Computed values

Within DFT-PBEsol, Zr2Hf2CN3 in Pmmm is found to have a bulk modulus B of 268 GPa.
Within DFT-HSE06, CdZn7Se2Te6 in Pmm2 is found to have a calculated minimum direct energy gap of 1.915 eV.
Within PBEsol+DMFT, Pt2Co in C2/m is found to have a largest screened d-shell local moment in the paramagnetic phase of 1.302 Bohr magnetons, a largest instantaneous d-shell magnetic moment of 1.807 Bohr magnetons and a quasi-particle mass in units of the bare band mass of 2.340.
ordered Cs2S0.5Se0.5 in R-3m was studied in DFT-PBEsol, where its mass density equals 3.958 g/cc, its mean nearest-neighbour distance equals 3.487 Å, its lattice parameter along the a axis equals 5.754 Å, its lattice parameter c equals 28.21 Å and its average distance from the Cs site to the atoms in its nearest-neighbour shell equals 3.742 Å.
ZrZn2Ga in P4/mmm was studied in DFT-r2SCAN, where its bulk resistivity at room temperature equals 13.0 uOhm cm.
Within DFT-PBEsol, Pd2K4SO5 in Cm is found to have a Debye temperature from elastic constants of 295.2 K.
Within DFT-PBEsol, Cu2Si in Immm is found to have a mean density of states in a window of roughly ±0.2 eV centred on EF of 0.261 states/eV per atom, an average vF of 8.709 10⁵ m/s, a G_Hill of 51.50 GPa, an E_VRH of 139.0 GPa, an isotropically averaged Drude plasma energy of 7.441 eV and a direction-averaged resistivity scaling figure of merit (ρ0λ) of 8.749 10⁻¹⁶ Ω m².
Experiment gives AlCsF4 (P-62m) a volume of 16.12 Å³/atom (diffraction). Within r²SCAN+SOC, AlCsF4 in P4/mmm is found to have a V/N of 15.0 Å³ per atom.
PbSnTe2 in P4/mmm was studied in SG4, where its alloy formation enthalpy from the Fm-3m parent compounds PbTe and SnTe equals 8.088 meV per atom.
AlGa2InP3Sb in Cm was studied in SG4, where its electron effective mass m* equals 0.18 m₀.
Within DFT-PBEsol, Ag2ZnZrTe4 in I-4 is found to have a formation enthalpy of -0.29 eV per atom.
Within DFT (LDA), In2Al2N3As in Pmm2 is found to have a V/N of 15.0 Å³ per atom.